Computed values

crystal & space group & system & functional & remark & result & experimental value \\
\hline
TbRu2B2 & #139 & - & MACE-MPA-0 (machine-learned potential) & - & formation energy from the elements -0.49 eV/atom & - \\
rubidium magnesium chloride & #221 & biaxially strained by +1% in the (110) plane & WC & - & elastic strain energy 1.043 meV/atom; average in-plane stress (tensile positive) 0.663 GPa & - \\
Ge2N2O & #36 & - & DFT (r2SCAN) & - & first-shell O bond distance (max.) 1.758 Å & - \\
ScBiO3 & #12 & - & r2SCAN+D3(BJ) & - & ε(0) 25.6 & - \\
K4ZnSb2 & #166 & - & vdW-DF-cx & without LO-TO splitting & highest phonon wavenumber at q = 0 (without LO–TO splitting) 291 cm-1 & - \\
NbCoSi & F-43m & - & DFT (r2SCAN) & - & harmonic mean of the directional hole effective masses 0.554 m_e; isotropic shear modulus μ (Hill approximation) 117.8 GPa; aggregate Young's modulus Y (VRH) 297.2 GPa; elastic stiffness constant C11 366.9 GPa; elastic stiffness constant C12 128.9 GPa & - \\
YWN3 & #161 & - & DFT (PBEsol) & without LO-TO splitting & highest phonon wavenumber at q = 0 (without LO–TO splitting) 973 cm-1 & - \\
lead(II) oxide & #87 & [100]–[001] shear strain: +2.4% & r2SCAN+rVV10 & - & calculated direct gap Eg,dir 1.870 eV & unstrained PbO (P4/nmm): smallest direct gap = 2.84 eV (300 K, optical absorption) \\
Pt2S3Te & #156 & - & rVV10 & - & B0 52 GPa & - \\
MgSc2SnO6 & R3 & - & rigid-ion Morse (force field) & - & B0 179 GPa & - \\
ZrWS3Te & #156 & - & optB88-vdW & without LO-TO splitting & highest phonon wavenumber at q = 0 (without LO–TO splitting) 359 cm-1 & - \\
NiCu2Ag2 & Cm & - & SCAN & - & D(E) averaged from about 0.4 eV below to about 0.4 eV above EF 0.513 states/eV per atom & - \\
cinnabar-phase cadmium telluride & - & uniaxial strain ∥ [1-100]: +1% & TASK & - & calculated direct gap Eg,dir 1.211 eV & unstrained CdTe (zincblende, F-43m): band gap = 1.43 eV (298 K) \\
KNaTiF6 & P312 & +3% biaxial strain in the (10-10) plane & evGW0@r2SCAN & - & calculated energy band gap 11.09 eV & - \\
NaRhSe2 & #166 & - & DFT (PBEsol) & - & V/N 20.1 Å3/atom & - \\
Ta5Pt3 & #65 & - & DFT (r2SCAN) & - & density ρ 18.47 g/cc; average nearest-neighbor distance ⟨dNN⟩ 2.791 Å; a-axis lattice constant 7.694 Å; unit-cell parameter b 8.425 Å; lattice parameter c 4.132 Å; average distance from the Ta site to its first coordination shell 2.854 Å & - \\